First-principles data

- FePt [Pm-3m]: WC (remark: not the ground state) largest spin moment on one atom 2.929 μB [experimental value: FePt (P4/mmm): ordered moment 2.8 μB (for Fe)]
- Ga2SeTe [P3m1], uniaxial ε_[11-20] = +1.6%, ε⊥ = 0: PBE+D3(BJ) (remark: doubtful: the gap is so narrow that the bands may be crossed or inverted) computed smallest direct gap 0.160 eV [experimental value: GaTe0.5Se0.5 (alloy, monoclinic, C2/m): band gap 1.8 eV (nanostructure, photoluminescence)]
- AlBi2FeO6 [P4/mmm], under 4.5 GPa: optB88-vdW computed band gap 0.00 eV
- MoS2Se2W [Pm], under biaxial strain of -3% in the (001) plane: PBE+D3(BJ) lattice constant a 5.408 Å, lattice constant b 3.122 Å, lattice constant c 6.513 Å, density 7.885 g/cm³, mean distance to the nearest neighbour 2.428 Å, shortest distance from W to its first shell of neighbours 2.384 Å
- ClCsINa [P4/mmm]: HSE computed smallest direct gap 4.467 eV
- InTe [P63/mmc], +0.8% uniaxial strain along [11-20]: PBE+D3(BJ) volume 35.6 Å³/atom [experimental value: unstrained InTe (Fm-3m): volume 29.22 Å³/atom (diffraction)]
- GePtZr [F-43m]: PET-MAD-S 1.6+D3(BJ) (machine-learned potential) (remark: without LO-TO splitting) highest zone-center phonon 210 cm-1
- paraelectric LiNbO3 [R-3c], at 6 GPa: HSE06@PBE computed band gap 4.62 eV [experimental value: LiNbO3 (R3c) at ambient pressure: band gap 4.19 eV (ultraviolet reflectivity)]
- Ca3F3P [Pm-3m]: PET-MAD-S 1.6 (machine-learned potential) volume 21.0 Å³/atom
- Cd2InO6V [C2/m], uniaxially strained by +2% along [001]: GGA-PBE computed band gap 1.22 eV
- Pt2Re2Se7Te [Pm]: PBE+D3(BJ) mean distance from the Pt site to its 6 nearest neighbours 2.553 Å
- MgCdS2 [P3m1], -2% uniaxial strain along [11-20]: DFT-LDA computed band gap 1.68 eV
- N3Sc2Y [C2/m], under biaxial strain of +0.5% in the (100) plane: GGA-PBE (remark: doubtful: the gap is so narrow that the bands may be crossed or inverted) computed band gap 0.05 eV
- alpha-quartz SiO2 [P3221]: rigid-ion Morse (force field) (remark: doubtful: the cell is unstable against strain in DFT) shear modulus (Hill average) 40.72 GPa, Young's modulus (Hill average) 90.03 GPa, elastic constant C11 86.55 GPa, elastic constant C12 8.82 GPa, elastic constant C13 11.80 GPa, elastic constant C33 106.4 GPa [experimental value: shear modulus 45 GPa (quartz, isotropic polycrystalline average), Young's modulus 76 GPa (quartz, single crystal, whisker, tensile along whisker axis), C11 87 GPa (α quartz, single crystal), C12 6.99 GPa (quartz, single crystal, constant electric field), C13 11.93 GPa (α-quartz), C33 107.2 GPa (quartz, single crystal, 293 K)]
- Mn2SSe [P-6m2], uniaxially strained by -2% along [1-100]: GGA-PBEsol mean Fermi velocity 2.943 10⁵ m/s, largest spin moment on one atom 3.543 μB, energy relative to the unstrained cell 1.647 meV/atom, uniaxial stress, positive in tension -1.494 GPa
- CSi [Cm]: GW (G₀W₀@PBE) computed band gap 2.93 eV [experimental value: CSi (phase not stated): band gap 3.26 eV]